{"compound": "HfRuN2", "space_group": "P3m1", "method": "GGA-PBEsol", "Fermi velocity averaged over the Fermi surface [10⁵ m/s]": 2.683}
{"compound": "Bi2Pt8Te", "space_group": "No. 123", "system": "at 4.5 GPa", "method": "GGA-PBEsol", "change in cell volume [%]": -2.381}
{"compound": "RuHfSr2O6", "space_group": "No. 87", "method": "HSE06 hybrid DFT", "largest atomic spin magnetic moment [μ_B]": 1.168}
{"compound": "PbRbCsCl6", "space_group": "No. 216", "method": "DFT-LDA", "V/N [Å3/atom]": 28}
{"compound": "Pb2TiMnO6", "space_group": "P4/mmm", "system": "+2% biaxial strain in the (001) plane", "method": "PBE+U", "net magnetization [μ_B/atom]": 0.3}
{"compound": "TiSi4C5", "space_group": "No. 160", "system": "-2% biaxial strain in the (0001) plane", "method": "GFN1-xTB (tight binding)", "me* [mₑ]": 1.84}
{"compound": "ordered MgSe0.75S1.25", "space_group": "No. 1", "method": "MACE-MPA-0 (machine-learned potential)", "remark": "without LO-TO splitting", "highest Γ-point phonon frequency [cm-1]": 440}
{"compound": "zirconium orthogermanate", "space_group": "No. 119", "system": "+4.5% biaxial strain in the (110) plane", "observed": "unstrained ZrGeO4 (I41/a): highest zone-centre phonon 802 cm⁻¹ (powder, Raman spectroscopy)", "method": "DFT-LDA", "remark": "without LO-TO splitting", "highest Γ-point phonon frequency [cm-1]": 722}
{"compound": "CrMoW2N4", "space_group": "No. 164", "system": "-3% uniaxial strain along [0001]", "method": "r²SCAN+rVV10", "remark": "doubtful: the average over energy may be far from the value at the Fermi level itself, and can even change the other way", "density of electronic states g(E) within roughly 0.2 eV on either side of the Fermi level [states/eV per atom]": 0.428}
{"compound": "Ni2Pd", "space_group": "No. 194", "method": "GGA-PBE", "ΔHf [eV per atom]": 0.2}
{"compound": "CuAgTi2", "space_group": "No. 99", "method": "GGA-PBEsol", "density of states at the Fermi level [states/eV per atom]": 0.615, "Fermi velocity averaged over the Fermi surface [10⁵ m/s]": 3.778}
{"compound": "cesium strontium bromide", "space_group": "No. 62", "system": "+2% biaxial strain in the (001) plane", "method": "SevenNet-0 (machine-learned potential)", "V/N [Å3/atom]": 43}
{"compound": "RuPbSe4", "space_group": "No. 65", "method": "GGA-PBE", "density of electronic states g(E) within roughly 0.4 eV on either side of the Fermi level [states/eV per atom]": 1.170, "largest atomic spin magnetic moment [μ_B]": 0.444}
{"compound": "SnZrPb2O6", "space_group": "No. 160", "method": "GGA-PBE", "cell length a [Å]": 5.888, "c-axis lattice parameter [Å]": 14.67, "mass per unit volume [g/cm³]": 8.146, "avg. NN distance rNN [Å]": 2.139}
{"compound": "InAl5N6", "space_group": "P3m1", "method": "DFT-LDA", "remark": "doubtful: it includes the strain energy of another functional's geometry", "ΔHf [eV per atom]": -1.4}
{"compound": "disilicon dinitride oxide", "space_group": "No. 36", "system": "+1% uniaxial strain along [100]", "method": "PET-MAD-S 1.6+D3(BJ) (machine-learned potential)", "E(ε) − E(0) [meV per atom]": 1.017, "axial stress under uniaxial loading (tensile positive) [GPa]": 2.773}